Ag2PdO2 (Immm, no. 71) by revTPSS -> a-axis length 2.966 angstrom, b-axis length 4.549 angstrom, unit-cell edge length c 9.875 angstrom; vs measured: a = 3.008 Å (X-ray powder diffraction, on the paper's own axes)
CaV2O6 (C2/m) by GGA-PBEsol -> V/N 14.8 Å^3/atom
CaFeSi2O6 (C2/c) by PBE0 -> modulus of elasticity in shear (isotropic) 48.1 GPa, orientation-averaged Young's modulus 126 GPa, isotropic Poisson's ratio 0.307, elastic stiffness coefficient c11 200 GPa, elastic stiffness coefficient c12 79.9 GPa, elastic stiffness coefficient c13 62.3 GPa; vs measured: shear modulus 61 GPa (hedenbergite)
NaSc(SeO3)2 (Pnma, no. 62) by HSE06+D3 -> computed min. direct gap 5.42 eV; vs measured: optical gap 5.5 eV (298 K, UV-vis diffuse reflectance)
CsBi4Te6 (C2/m, no. 12) by BEEF-vdW -> ΔHf -0.38 eV/atom
α-Zr (P63/mmc) by vdW-DF2 -> longitudinal sound speed cl 4.66 km s⁻¹, transverse speed of sound 2.32 km s⁻¹, ΘD 265 K; vs measured: longitudinal speed of sound 4650 m/s (hexagonal, 298 K), transverse speed of sound 2.3 km/s, Debye temperature 290 K (calorimetric, low-temperature limit)
spinel CoCr2O4 (Fd-3m, no. 227) by PBE0 -> ε∞ 4.66
antifluorite Na2Te by HSE06, corrected for spin-orbit coupling -> ΔHf -1.05 eV/atom; vs measured: formation enthalpy -84 kcal/mol (298 K)